First-principles data

At the hybrid DFT (HSE06) level, TlNaHPO3 in C2 shows a calculated band gap of 5.16 eV. According to hybrid DFT (HSE06), MgTe in Fm-3m has a calculated band gap of 1.08 eV. Measurements on MgTe (phase not stated) find a band gap of 3.49 eV. At the r2SCAN+D4 level, Ag3I2Cl in R3m shows a calculated band gap of 1.62 eV. According to hybrid DFT (HSE06), wurtzite CuI in P63mc has a calculated band gap of 2.64 eV. In experiments on CuI (F-43m), the band gap is 2.95 eV (298 K). At the G0W0 with spin-orbit coupling level, AgScS2 in C2221 shows a calculated band gap of 2.22 eV. According to DD-RSH-CAM with spin-orbit coupling, defect chalcopyrite HgGa2S4 in I-4 has a calculated band gap of 3.12 eV. In experiments on it, the band gap is 2.84 eV (single crystal, photoelectric measurements). According to r2SCAN+rVV10, SnTi3C in Pm-3m has a calculated band gap of 0.00 eV. At the GW (G₀W₀@r2SCAN) level, GeTe3I2 in P-3m1 (start: r²SCAN) shows a calculated band gap of 1.10 eV. According to hybrid DFT (HSE06), Rb2PdP2 in Cmcm has a calculated band gap of 1.77 eV. At the hybrid DFT (HSE06) level, TiBaO3 in P4bm shows a calculated band gap of 3.53 eV. As measured, TiBaO3 (P4mm) has a band gap of 3.25 eV. According to DD-r2SCANH with spin-orbit coupling, ZnGeTe5 in I-4 has a calculated band gap of 1.00 eV. At the DD-r2SCANH with spin-orbit coupling level, Tl4OHCl3 in R3 shows a calculated band gap of 3.67 eV. At the HSE06+D3 level, In2ZnSe4 in P63mc shows a calculated band gap of 0.83 eV. In experiments on In2ZnSe4 (defect chalcopyrite, I-4), the band gap is 1.82 eV (photoelectric). According to vdW-DF-cx, AgSr2 in I4/mmm has a calculated band gap of 0.00 eV. At the hybrid DFT (HSE06) level, VLi3O4 in Pmn21 shows a calculated band gap of 5.75 eV. In the lab, it shows an optical gap of 3.87 eV (single crystal, UV-visible transmission edge). At the hybrid DFT (HSE06) level, Cs2NH2F in Cm shows a calculated band gap of 3.95 eV. According to r2SCAN+rVV10, BaPdP2 in Cmcm has a calculated band gap of 0.00 eV. According to hybrid DFT (HSE06), Au3Rb3Sb2 in R-3m has a calculated band gap of 1.63 eV. According to r2SCAN+rVV10, KBr3 in Pnnm has a calculated band gap of 2.40 eV. According to r2SCAN+rVV10, WOF2 in C2/m has a calculated band gap of 0.00 eV. At the hybrid DFT (HSE06) level, TlCs3Cl4 in Fmm2 shows a calculated band gap of 4.95 eV. According to evGW0, TlSe3Cl in P2 has a calculated band gap of 2.61 eV. At the hybrid DFT (HSE06) level, LiAlSn2As4 in I-4 shows a calculated band gap of 1.35 eV. According to DD-RSH-CAM with spin-orbit coupling, Ba3PI3 in Pm-3m has a calculated band gap of 1.84 eV. At the DFT (r2SCAN) level, RuSbAs in P21/c shows a calculated band gap of 0.35 eV. At the DD-r2SCANH with spin-orbit coupling level, BaICl in Pnma shows a calculated band gap of 5.58 eV. According to hybrid DFT (HSE06), BiLaO2Te in C2/m has a calculated band gap of 1.77 eV. At the hybrid DFT (HSE06) level, Lu2SiCl2 in R-3m shows a calculated band gap of 0.24 eV. According to hybrid DFT (HSE06), BeGa2O4 in Fd-3m has a calculated band gap of 5.92 eV. According to DFT-PBE, MoMn2B4 in Immm has a calculated band gap of 0.00 eV. According to DFT (r2SCAN), Na2AuBi in P63/mmc has a calculated band gap of 0.00 eV. At the GW (G₀W₀@r2SCAN) level, ordered Ga0.5Al0.5Sb in R3m (start: r²SCAN) shows a calculated band gap of 1.20 eV.